DFT results

PBEsol predicts that monoclinic LiAg2VS3Se [Cm, monoclinic] (remark: without LO-TO splitting) has a maximum zone-center phonon frequency (no LO-TO splitting) of 455 cm^-1.
PBEsol predicts that trigonal Al4Pb [P-3m1, trigonal] (remark: without LO-TO splitting) has a maximum zone-center phonon frequency (no LO-TO splitting) of 309 cm^-1.
PBEsol predicts that tetragonal Sr2RhCoN [P4/mmm, tetragonal] (remark: without LO-TO splitting) has a maximum zone-center phonon frequency (no LO-TO splitting) of 803 cm^-1.
As measured, LiGaTe2 (I-42d) has a highest zone-centre phonon of 340 cm⁻¹ (Raman and infrared spectra). PET-MAD-S 1.6 (machine-learned potential) gives tetragonal lithium gallium telluride [I4/mcm, tetragonal] (remark: without LO-TO splitting) a maximum zone-center phonon frequency (no LO-TO splitting) of 235 cm^-1.
PBEsol predicts that tetragonal Ge5MoRh4 [P4/mmm, tetragonal] (remark: without LO-TO splitting) has a maximum zone-center phonon frequency (no LO-TO splitting) of 221 cm^-1.
PET-OMat-S (machine-learned potential) gives tetragonal Sc2Cu2S5 [P42/m, tetragonal] (remark: without LO-TO splitting) a maximum zone-center phonon frequency (no LO-TO splitting) of 339 cm^-1.
MACE-MPA-0 (machine-learned potential) predicts that trigonal Ag2C2N2TeSe [P3m1, trigonal] (remark: without LO-TO splitting) has a maximum zone-center phonon frequency (no LO-TO splitting) of 2206 cm^-1.
WC predicts that orthorhombic MgHg3Se2Te2 [Cmm2, orthorhombic] (remark: without LO-TO splitting) has a maximum zone-center phonon frequency (no LO-TO splitting) of 285 cm^-1.
MACE-MPA-0 (machine-learned potential) predicts that trigonal Li2Ta2SeTe3 [P3m1, trigonal] (remark: without LO-TO splitting) has a maximum zone-center phonon frequency (no LO-TO splitting) of 309 cm^-1.
rev-vdW-DF2 gives ZnSiS [P3m1] (remark: without LO-TO splitting) a maximum zone-center phonon frequency (no LO-TO splitting) of 334 cm^-1.
PET-MAD-S 1.6 (machine-learned potential) predicts that orthorhombic Ti3Mo [Cmcm, orthorhombic] (remark: doubtful: it relaxed to a cell whose proportions differ from the given one's by over 8%; without LO-TO splitting) has a maximum zone-center phonon frequency (no LO-TO splitting) of 290 cm^-1.
PBEsol predicts that Ti2Co3Al [P4/mmm] (remark: without LO-TO splitting) has a maximum zone-center phonon frequency (no LO-TO splitting) of 366 cm^-1.